Compound	Symmetry	Case	Theory	Remark	Volume [Å³/atom]	measured
Ir	-	-1.5% biaxial strain in the (110) plane	rMS-RPBEl	-	13.7	unstrained Ir (Fm-3m): volume 14.15 Å³/atom (diffraction)
HfGeO4	#7	-	DFT (PBEsol)	-	10.4	HfGeO4 (I41/a): volume 10.34 Å³/atom (diffraction)
BaSrScSbO6	#146	-	r2SCAN meta-GGA	-	13.6	-
cristobalite-like GeSe2	I-42d	-	B3PW91	-	29.1	-
GeO2	#12	-0.5% uniaxial strain along [001]	SevenNet-0 (machine-learned potential)	-	22.1	unstrained GeO2 (P42/mnm): volume 9.26 Å³/atom (diffraction)
Ti2Cr	#139	+3% biaxial strain in the (001) plane	r2SCAN meta-GGA	-	15.5	-
AuCd5Ga4	#166	-	PET-MAD-S 1.6 (machine-learned potential)	-	19.8	-
Bi2Te3	#43	-2% biaxial strain in the (100) plane	GFN1-xTB (tight binding)	doubtful: it relaxed to a cell whose proportions differ from the given one's by over 8%	28.4	unstrained Bi2Te3 (R-3m): volume 33.95 Å³/atom (diffraction)
MoCu5	#65	-	DFT (PBEsol)	-	12.2	-
NiCu2Sn4	#166	-4.5% biaxial strain in the (0001) plane	DFT (PBEsol)	-	18.4	-
Ag2AuCu5	#71	-	r2SCAN meta-GGA	-	13.7	-
Hf3MoN3	#160	at 6 GPa	PET-MAD-S 1.6 (machine-learned potential)	-	12.2	-